Computed values

AgY₅Si₂ [I4/mcm]
functional: DFT (r2SCAN)
absorption of a small sphere in water (400 to 700 nm): 25 μm²/μm³
absorption of a small sphere in water (700 to 1350 nm): 7.1 μm²/μm³

Pd₆Mg₂P [Immm]
functional: DFT (r2SCAN)
states at the Fermi level: 0.44 per eV per atom

ZrCoZn4 [Pmma]
functional: DFT (r2SCAN)
elastic constant (C44): 43.5 GPa
elastic constant (C55): 59.8 GPa
elastic constant (C66): 94.7 GPa

Al₂ZnCr [I-4m2]
functional: DFT (r2SCAN)
shear modulus: 71.7 GPa
Young's modulus: 172 GPa
Poisson ratio: 0.20
density: 4.89 g/cm³
hydrostatic bulk modulus: 94.4 GPa
universal anisotropy index: 0.50

Zn₆CuIr [Pmm2]
functional: DFT (r2SCAN)
states at Fermi level with spin-orbit coupling: 0.28 per eV per atom
cohesive energy with spin-orbit coupling: 2.55 eV/atom

LaMg2Ni2 [C2/m]
functional: DFT (r2SCAN)
unscreened plasma energy of free electrons: 4.00 eV
least unscreened plasma energy over polarisations: 3.50 eV
lowest plasmon: 11.16 eV
plasmonic quality −ε1/ε2 at 633 nm: 0.33
sunlight absorbed by an opaque piece: 38 %
daylight through a 10 nm film: 27 %

MnV₂Si₆ [C222]
functional: DFT (r2SCAN)
remark: metallic, and in good metals electrons carry most of the heat
bulk over shear modulus: 1.13
longitudinal sound speed: 8.95 km/s
transverse sound speed: 5.70 km/s
mean sound speed: 6.27 km/s
Debye temperature: 813 K
minimum lattice thermal conductivity: 2.1 W/(m K)

potassium hexachlorotechnetate (K₂TcCl₆) [Fm-3m]
functional: r²SCAN+rVV10
electron density of states mass: 3.0 m_e
effective density of conduction states at 300 K: 1.3e+20 per cm³
distance to the next conduction band of its spin: 0.14 eV
hole mass: 2.2 m_e
hole density of states mass: 3.4 m_e
effective density of valence states at 300 K: 1.6e+20 per cm³

TiIrAu [C2/m]
functional: DFT (r2SCAN)
interband ε2 (3 eV): 21
interband ε2 (5 eV): 12

Mn3PdP2 [Pmc21]
functional: DFT (r2SCAN)
magnetic moment: 0.84 μB per atom

Cd₃Ag₂Cl₈ [C2/m]
functional: r²SCAN+rVV10
formation energy: -1.18 eV per atom

Y2PdSb2 [P63mc]
functional: r²SCAN+rVV10
electrons per atom (filled shells, Sb 5p): 3.8
band centre from the Fermi level (filled shells, Sb 5p): -3.26 eV

ZnPtTi₂ [I4/mmm]
functional: DFT (r2SCAN)
states at the Fermi level per eV per atom of its element (Ti 3d): 0.96
states at the Fermi level per eV per atom of its element (Pt 5d): 0.34
states at the Fermi level per eV per atom of its element (Zn 3d): 0.022

Al₃AgFe₂ [P4/mmm]
functional: DFT (r2SCAN)
log moment slope with log volume: 2.44
hydrostatic bulk modulus: 115 GPa

CrCaF₅ [P2₁/c]
functional: r²SCAN+U
electron density of states mass: 4.3 m_e
effective density of conduction states at 300 K: 2.2e+20 per cm³
distance to the next conduction band of its spin: 0.00 eV
distance to the conduction bottom of the other spin: 1.37 eV
hole mass: 23 m_e
hole density of states mass: 9.1 m_e

Au₆ScY [C2/m]
functional: DFT (r2SCAN)
electrons per atom (filled shells, Y 4d): 2.2
band centre from the Fermi level (filled shells, Y 4d): -3.26 eV
electrons per atom (filled shells, Sc 3d): 1.8
band centre from the Fermi level (filled shells, Sc 3d): -2.84 eV
electrons per atom (filled shells, Au 5d): 9.7
band centre from the Fermi level (filled shells, Au 5d): -4.71 eV

Sn₃WP₆O₂₄ [R3]
functional: DFT (r2SCAN)
electrons per atom (filled shells, Sn 5s): 0.6
band centre from the valence band top (filled shells, Sn 5s): -8.42 eV
electrons per atom (filled shells, Sn 5p): 0.9
band centre from the valence band top (filled shells, Sn 5p): -5.67 eV
electrons per atom (filled shells, W 5d): 3.1
band centre from the valence band top (filled shells, W 5d): -5.36 eV

Ga₂PdLa₈ [C2/m]
functional: DFT (r2SCAN)
interband ε2 (3 eV): 11
interband ε2 (5 eV): 5.0

V3GeC [Cmcm]
functional: DFT (r2SCAN)
field gradient Vzz (Ge): 5.60 ×10²¹ V/m²
field gradient's asymmetry (Ge): 0.82
quadrupole coupling size (Ge): 26.6 MHz
highest NQR line (Ge): 4.17 MHz
field gradient Vzz (C): -0.40 ×10²¹ V/m²
field gradient's asymmetry (C): 0.48

tetragonal strontium titanate
functional: hybrid DFT (HSE06)
calculated least direct gap: 3.39 eV
calculated band gap with spin-orbit coupling: 3.37 eV
expt.: band gap 3.26 eV (perovskite, single crystal, 3 K, optical absorption)

CoLaH₆ [R-3m]
functional: DFT (r2SCAN)
electron density of states mass: 2.5 m_e
effective density of conduction states at 300 K: 9.8e+19 per cm³
distance to the next conduction band: 1.64 eV
hole mass: 9.6 m_e
hole density of states mass: 35 m_e
effective density of valence states at 300 K: 5.1e+21 per cm³

Bi₄AuRh [P4/mmm]
functional: r²SCAN+rVV10
reflectance (450 nm): 62 %
reflectance (550 nm): 57 %
reflectance (633 nm): 61 %
reflectance (650 nm): 60 %

ZrHf₂Sc₃N₆ [C2/m]
functional: DFT (r2SCAN)
states at Fermi level with spin-orbit coupling: 0.23 per eV per atom
cohesive energy with spin-orbit coupling: 6.97 eV/atom

Al₂CuS₄ [I-42m]
functional: DFT (r2SCAN)
permittivity at 633 nm (ε1): 2.7
permittivity at 633 nm (ε2): 1.3